AlAs3InSc in P3m1, #156, C replacing As (C_As) (next to 3 In and 3 Sc), doped with 8.33% carbon by DFT-LDA => density of states N(E) averaged over approximately EF ± 0.4 eV 0.271 states/eV per atom
hcp Pd in P63/mmc, (0001) surface, 9.1 Å film by PW91 => γ_surf 1.35 J m-2 [experiment: Pd (fcc, Fm-3m): mean surface energy 2.1 J/m²]
CrFeO3 in R-3, #148, Pt replacing Cr (Pt_Cr), 1 out of 8 by DFT (PBEsol) => net spin magnetization integrated over the cell 18 μ_B, maximum spin magnetic moment on a single atom 3.695 μ_B
PtSSe in C2/m, #12, Sb replacing Pt (Sb_Pt) (next to 2 S and 4 Se), doped with 8.33% antimony by PBE+D3(BJ) => density of states N(E) averaged over approximately EF ± 0.4 eV 0.211 states/eV per atom
Mo3S4Te2 in Cm, #8 by PBE+D3(BJ) => calculated Eg (direct) 1.078 eV
BiIn2Ni6Sb in Pmm2, #25 by DFT (PBE) => density of states N(E) averaged over approximately EF ± 0.4 eV 0.582 states/eV per atom
P-aurous bromide, Cd replacing Au (Cd_Au), 1 out of 16 by PBE+D3(BJ) (remark: doubtful) => net spin magnetization integrated over the cell 0.991 μ_B
3C-carborundum in F-43m, #216, (110) surface, 7.7-Å-thick slab passivated with hydrogen by PBE0@PBE => calculated energy gap 3.68 eV [experiment: bulk SiC (β (cubic, 3C), F-43m): band gap 2.3 eV]
Co2GeSi in P2_1, #4, (100) surface, 13.6 Å slab by DFT (PBEsol) (remark: doubtful: it includes the strain energy of another functional's geometry) => γ_surf 1.80 J m-2
AlAs6GaIn4 in Cm, #8, neutral As vacancy (V_As) (site 3 of 4), vs. pure elements, 36 atoms/cell by SevenNet-l3i5 (machine-learned potential) => ΔEf 1.95 eV
monoclinic lanthanum orthotantalate by SevenNet-0 (machine-learned potential) => V/N 14.0 Å3/atom [experiment: volume 13.63 Å³/atom (diffraction)]
Cu3Sn in P6_3/mmc, #194 by WC => density of states N(E) averaged over approximately EF ± 0.4 eV 0.263 states/eV per atom